First-principles data

Crystal  Space group  System  Theory  Volume [Å³/atom]  experimental value
Sr2Ga3Al5  P-4m2  -  r2SCAN meta-GGA  21.5  -
LuYRu2Si2  P4mm  -  HSE06 hybrid DFT  18.7  -
Al3PAsSb  P3m1  +2.4% biaxial strain in the (11-20) plane  r2SCAN meta-GGA  25.0  -
CaLa2CuAl3Ge2  Amm2  -  DFT (PBEsol)  21.3  -
Cu2ZnIn2Se4S  Cm  -  HSE06 hybrid DFT  23.8  -
Y6TeS12  R-3  -  PET-OMat-S (machine-learned potential)  24.0  -
CuInSn2O6  R3  -  r2SCAN meta-GGA  12.4  -
Y2AlSi2  Immm  -1% biaxial strain in the (001) plane  HISS  19.8  unstrained Y2AlSi2 (Immm): volume = 20.17 Å³/atom (diffraction)
Al6PAs4Sb  Pmm2  -  PET-OMAD-S (machine-learned potential)  23.4  -
Ta3Au  Cmmm  -  TM  17.5  Ta3Au (Pm-3n): volume = 17.78 Å³/atom (diffraction)
Bi3O4I  P4/mmm  -  OFR2  18.9  -
Ir3Si2  P-3m1  -  r2SCAN meta-GGA  14.1  -
LaAuAl5  P4/mmm  -  DFT (PBEsol)  19.8  -
Zr2ZnIn  I4/mmm  -  r2SCAN meta-GGA  20.2  -
NaIn2I3  Immm  -4.5% biaxial strain in the (010) plane  SCAN+rVV10  35.5  -
NaMoGa2F6  Fm-3m  -  DFT (PBEsol)  15.0  -
SrZn2GaGe  Fmm2  -  HSE06 hybrid DFT  20.5  -
SnHgS2  R-3m  -  r2SCAN meta-GGA  26.5  -
TiMo2Nb3C3  R3  -  DFT (PBEsol)  13.1  -
Ca2Ta2O7  Fd-3m  at 2.5 GPa  GAM  13.1  Ca2Ta2O7 (Fd-3m) at ambient pressure: volume = 12.67 Å³/atom (diffraction)
Ta8Ir  I4/mmm  -  SevenNet-l3i5 (machine-learned potential)  17.8  -
MgPt2Si  I4/mmm  -  r2SCAN meta-GGA  14.6  -
SrMg5Pd2  Immm  -  HSE06 hybrid DFT  23.2  -
Ca6ZrSe8  Fm-3m  at 2 GPa  PET-OMat-S+D3(BJ) (machine-learned potential)  25.3  -